Calculated properties

Task: estimate the SevenNet-l3i5 (machine-learned potential) result for La2BiO2 (space group I4/mmm) (+1.6% biaxial strain in the (001) plane) (remark: without LO-TO splitting).
Answer: top zone-centre optical mode 397 cm-1

Task: estimate the rVV10 result for gray arsenic (space group R-3m, no. 166) (remark: without LO-TO splitting).
Answer: top zone-centre optical mode 246 cm-1
Experiment gives it a highest zone-centre phonon of 257 cm⁻¹ (A7, A1g mode, approximate, Raman spectroscopy).

Q: What does PBEsol give for Al2ZrO5 (space group Cmcm, no. 63) (+1% biaxial strain in (001), no Poisson relaxation) (remark: without LO-TO splitting)?
A: The top zone-centre optical mode is 819 cm-1.

Task: estimate the rVV10 result for H2HgNCl (space group Pmma, no. 51) (+1% uniaxial deformation along [010]) (remark: without LO-TO splitting).
Answer: top zone-centre optical mode 3235 cm-1

Task: estimate the r²SCAN+D4 result for K3ClBr2 (space group P-3m1, no. 164) (1.5 GPa) (remark: without LO-TO splitting).
Answer: top zone-centre optical mode 187 cm-1

Q: What does MACE-MPA-0 (machine-learned potential) give for TaWSi2C4 (space group P3m1, no. 156) (remark: without LO-TO splitting)?
A: The top zone-centre optical mode is 720 cm-1.

Task: estimate the rVV10 result for 3R-tantalum(IV) sulfide (space group R3m, no. 160) (-2% uniaxial deformation along [0001]) (remark: without LO-TO splitting).
Answer: top zone-centre optical mode 388 cm-1
In the lab, unstrained TaS2 (2H, P63/mmc) shows a highest zone-centre phonon of 404 cm⁻¹ (single crystal, 300 K, Raman spectroscopy).

Q: What does r2SCAN give for Ag2VPO6 (space group C2/m, no. 12) (8 GPa) (remark: without LO-TO splitting)?
A: The top zone-centre optical mode is 1107 cm-1.